First-principles data

Task: estimate the r2SCAN meta-GGA result for a (10-10)-oriented slab of RuZn2Si (~10 Å thick, indexed on the ordered crystal's axes, outermost Ru replaced by Co).
Answer: work function 4.27 eV

Q: What does DD-r²SCANH give for yttrium at the tungsten position (Y_W) (6-fold site) in alpha-La2W2O9 (1 out of 4)?
A: The calculated widest gap near the Fermi level is 3.419 eV, the calculated gap between filled and empty levels is 3.419 eV, the net spin moment of the cell is 3 μB and the largest spin moment on one atom is 0.840 μB.

Task: estimate the optB86b-vdW result for orthorhombic PtSi in Pnma, No. 62 (remark: doubtful: it includes the strain energy of another functional's geometry).
Answer: energy of formation -0.64 eV per atom
Experiment gives PtSi (Pnma) a formation enthalpy of -120 kJ/mol (298.15 K).

Q: What does DFT (PBEsol) give for BaMg5Au2 in Immm, No. 71?
A: The density of states within about 0.2 eV of the Fermi level is 0.577 states/eV per atom.

Task: estimate the DFT-LDA result for IrO2 in P4_2/mnm, No. 136.
Answer: density of states within about 0.2 eV of the Fermi level 0.471 states/eV per atom

Q: What does PBEsol+DMFT give for Mn2CoGe in P4/mmm, No. 123?
A: The largest lasting moment of a d shell in the paramagnet is 2.359 μB and the largest instantaneous moment of a d shell is 2.857 μB.

Task: estimate the r2SCAN meta-GGA result for TiMn2O6 (10-10) in P-31m, No. 162 (thickness t = 8.3 Å) (remark: not the ground state).
Answer: mean distance to the nearest neighbour 1.802 Å, distance between the film's outermost nuclei 7.071 Å and shortest distance between two atoms 1.748 Å

Task: estimate the DFT (PBEsol) result for erbium at the calcium position (Er_Ca) (6-fold site) in Ca5Ir3O12 in P-62m, No. 189 (1 out of 10).
Answer: density of states within about 0.4 eV of the Fermi level 0.602 states/eV per atom, spin polarisation near the Fermi level -17.90 % and largest spin moment on one atom 2.794 μB

Q: What does MACE-MPA-0 (machine-learned potential) give for Cu2ZrSTe2 in C2/m?
A: The lowest optical phonon at the zone centre (negative if imaginary) is 44.03 cm⁻¹.

Q: What does HSE06 hybrid DFT give for CdZn3Se2Te2 (0 1 0) in Cm, No. 8 (thickness t = 4.2 Å)?
A: The surface energy is 0.20 J/m².

Task: estimate the HISS+SOC result for LaPtInGa2 (1 0 0) in P4/nmm, No. 129 (thickness t = 6.6 Å).
Answer: density of states within about 0.2 eV of the Fermi level 0.423 states/eV per atom

Task: estimate the DFT (PBEsol) result for C substituting for N (next to 3 Ga and 3 In) in ScInGaN3 in P-3m1 (1 in 24).
Answer: calculated widest gap near the Fermi level 1.031 eV and calculated gap between filled and empty levels 0.000 eV

Task: estimate the LAK result for selenium at the arsenic position (Se_As) (site 3 of 6) in GaBAs2 in P3m1, No. 156 (1 out of 24) (remark: doubtful: the moment doesn't fit the electron count, so bands are partly filled on this k-mesh).
Answer: net spin moment of the cell 0.777 μB and largest spin moment on one atom 0.079 μB

Q: What does DFT-LDA give for CsAlCl4 (1 0 0) in Pnma, No. 62 (thickness t = 17.5 Å)?
A: The electron affinity is 2.19 eV.

Task: estimate the r2SCAN meta-GGA result for antimony at the silicon position (Sb_Si) (site 7 of 11) in Si11C3 in Cm, No. 8 (1 out of 33).
Answer: lattice constant a 6.092 Å, lattice constant b 3.517 Å, lattice constant c 21.14 Å, mean distance from the doped site to its 4 nearest neighbours 2.485 Å and change in volume per atom 1.112 %

Task: estimate the HISS+SOC result for AgPt3AlGa in Pmc21.
Answer: calculated band gap 0.00 eV

Task: estimate the HSE06 hybrid DFT result for CsPbAs (0 1 0) in R3m, No. 160 (thickness t = 6.5 Å).
Answer: electron affinity 2.30 eV

Q: What does r²SCAN+D3(BJ) give for Ti2Ta5 in I4/mmm, No. 139?
A: The density of states within about 0.4 eV of the Fermi level is 1.475 states/eV per atom.

Task: estimate the WC result for Pb8Se3Te5 in P2/m, No. 10.
Answer: mean electron mass 0.13 electron masses

Task: estimate the MS1 result for the (10-10) surface of rhombohedral Ni3Se2 in R32 (8.6 Å film).
Answer: work function 4.84 eV

Task: estimate the AM05 result for antimony at the indium position (Sb_In) in InTe in Fm-3m, No. 225 (doped with 12.5% antimony) (remark: doubtful: the k-mesh, or the interpolation on it, may be too coarse).
Answer: density of states within about 0.4 eV of the Fermi level 0.453 states/eV per atom

Task: estimate the HSE06 hybrid DFT result for a (0001)-oriented slab of Ru2IrO6 (parent-cubic {111} orientation, thickness of about 8 Å, with replacement of the outermost oxygen by sulfur).
Answer: work function 5.43 eV

Task: estimate the DFT-LDA result for NbRhNi (1 0 0) in Amm2, No. 38 (thickness t = 17.3 Å) (remark: doubtful: it includes the strain energy of another functional's geometry).
Answer: surface energy 2.74 J/m²

Q: What does HSE06 hybrid DFT give for LaRhNiSnAs (1 0 1) in P4/nmm, No. 129 (thickness t = 11.9 Å)?
A: The calculated band gap is 0.00 eV.

Q: What does r2SCAN meta-GGA give for P substituting for Se in In3Se4 in P-43m (1 in 16)?
A: The substitution energy is 0.17 eV.

Task: estimate the DFT (PBEsol) result for a neutral Ta interstitial in TaNbC2 in P31m (36-atom cell, from the pure elements).
Answer: defect formation energy 0.07 eV

Q: What does HSE12 give for RhPtCu2 (11-20) in R3m, No. 160 (thickness t = 5.3 Å) (remark: doubtful: it includes the strain energy of another functional's geometry)?
A: The surface energy is 1.98 J/m².

Task: estimate the HSEsol result for V4InGaC2 (11-20) in P-6m2, No. 187 (thickness t = 4.4 Å).
Answer: calculated band gap 0.00 eV

Q: What does DFT (PBEsol) give for ScHf5C6 in C2/m, No. 12?
A: The density of states within about 0.4 eV of the Fermi level is 0.222 states/eV per atom, the shear modulus (Hill average) is 169.7 GPa, the Young's modulus (Hill average) is 409.6 GPa, the Poisson's ratio (Hill average) is 0.207, the longitudinal speed of sound in a polycrystal is 6.337 km/s and the transverse speed of sound in a polycrystal is 3.853 km/s.

Task: estimate the PBEsol+SOC result for the (100) surface of CaMnRhP2 in I-4m2 (3.9 Å film).
Answer: net moment 0.73 μB per atom

Q: What does r2SCAN meta-GGA give for CdZn5O6 in C222?
A: The lattice constant a is 4.645 Å, the lattice constant b is 13.85 Å and the lattice constant c is 4.643 Å.

Q: What does HSE06 hybrid DFT give for the (100) surface of Ag3Sn in Imm2 (9.4 Å film)?
A: The work function is 4.25 eV.